Simulation summary

Ca$_{3}$Se$_{4}$Sn (Pm$\bar{3}$m) by DFT-r2SCAN → ΔE$_{f}$ -1.83 eV per atom
famatinite Cu$_{3}$S$_{4}$Sb (I$\bar{4}$2m), -1% [100] uniaxial strain by DFT-PBEsol (remark: without LO-TO splitting) → highest phonon wavenumber at q = 0 (without LO–TO splitting) 307 cm^-1; vs experimental value: Cu3S4Sb (I-42m): highest zone-centre phonon = 340 cm⁻¹ (nanostructure, micro-Raman)
As$_{5}$In$_{6}$Sb (Pmm2) by PET-OMat-S+D3(BJ) (machine-learned potential) → volume per atom 29.6 Å³/atom
CdCs$_{2}$S$_{2}$ (Ibam), biaxially strained by -0.8% in the (010) plane by DFT-PBEsol → ε$_{s}$ 9.4
B19 NbPt by DFT-r2SCAN → DOS within ~0.2 eV of E$_{F}$ 0.823 states/eV per atom, avg. Fermi velocity v$_{F}$ 4.228 10⁵ m/s
MgRuY$_{2}$ (P4/mmm) by DFT-HSE06 → Debye temperature derived from elastic moduli 286.0 K
zinc oxide (P3m1), biaxially strained by -2.4% in the (0001) plane by DFT-PBEsol → volume per atom 11.5 Å³/atom; vs experimental value: unstrained ZnO (P63mc): volume = 11.90 Å³/atom (293 K, diffraction)
ordered Al$_{2}$As$_{0.5}$Sb$_{0.5}$Bi (P2/m), 1.5 GPa by DFT-PBEsol → cell length a 6.754 Å, b lattice parameter 3.867 Å, lattice parameter c 7.233 Å, D$_{calc}$ 6.668 g cm⁻³, nearest-neighbor distance averaged over all atoms 2.737 Å, minimum first-shell distance around Al 2.643 Å
ordered Al$_{3}$Mo$_{0.5}$W$_{0.5}$Co$_{2}$ (I4/mmm) by BEEF-vdW → DOS within ~0.4 eV of E$_{F}$ 0.620 states/eV per atom, degree of spin polarisation around E$_{F}$ 9.05 %, highest spin moment of any atom 0.286 Bohr magnetons
Au$_{3}$GaLa$_{2}$ (Pmm2), lattice fixed to that of Sr$_{2}$Au$_{3}$Ga by DFT-HSE06 → computed band gap 0.00 eV
MgPb$_{2}$SSe$_{2}$ (P3m1) by WC → ΔE$_{f}$ -0.87 eV per atom
Al$_{2}$GaNP$_{2}$ (P3m1) by DFT-r2SCAN (remark: without LO-TO splitting) → highest phonon wavenumber at q = 0 (without LO–TO splitting) 598 cm^-1